First-principles data

Calculations on Ge at the Cu position in Cu1 Ni1 (space group Pm3̄m) (doped with 6.25% germanium) with LDA (VWN) yield a density of states N(E) averaged over approximately EF ± 0.4 eV of 0.803 states/eV per atom.

Calculations on a nanosheet of germanium phosphide (GeP) (space group C2/m) (number of layers: 2) with PBE+D3(BJ) yield an E_vac − E_VBM of 4.91 eV.

Calculations on a C1 N1 Nb2(112̄0) slab (space group P3m1) (d_slab = 9.8 Å) with PBEsol yield a surface energy of 1.68 J m⁻².

Calculations on a Co3 Ni2(001) slab (space group C2/m) (d_slab = 11.6 Å) with MEAM (force field) yield a surface energy of 2.14 J m⁻².

Calculations on zirconium titanate (ZrTiO₄) (space group C2/m) with PBEsol yield a theoretical largest gap near EF of 2.706 eV and a theoretical HOMO-LUMO gap of 2.706 eV. In the lab, ZrTiO4 (alloy, Pbcn) shows a band gap of 3.65 eV (diffuse reflectance at room temperature).

Calculations on a neutral Sn vacancy in SnPbSeTe (space group P4/nmm) (32-atom cell, from the pure elements) with MACE-MPA-0 (machine-learned potential) (remark: doubtful: it includes the strain energy of another functional's geometry) yield a defect formation enthalpy ΔHf of 0.58 eV.

With PET-OMAD-S+D3(BJ) (machine-learned potential), we obtain for Hf1 Se1 Te1 (space group P2/m) an atomic volume of 24.7 A^3/atom.

With PBEsol, we obtain for Ga3 Pt2 (space group P3̄m1) a formation energy from the elements of -0.63 eV/atom.

Calculations on a Cd1 Cu2 Zr1(110) slab (space group Fm3̄m) (d_slab = 9.1 Å) with PW91 yield an E_vac − EF of 4.05 eV.

With revPBE, we obtain for an Al1 Au1 La1 Mg1(110) slab (space group F4̄3m) (d_slab = 10.2 Å) a density of states N(E) averaged over approximately EF ± 0.2 eV of 0.691 states/eV per atom.

Calculations on N2 Na1 Y1 Zn1 (space group I4mm) with PBE yield an a-axis lattice constant of 3.530 Å and a lattice parameter c of 12.43 Å.

Calculations on permingeatite (Cu₃SbSe₄) with r2SCAN (remark: doubtful: it includes the strain energy of another functional's geometry) yield a formation energy from the elements of -0.23 eV/atom. Experiment gives it a formation enthalpy of -178 kJ/mol (at 298 K, by electromotive force measurements).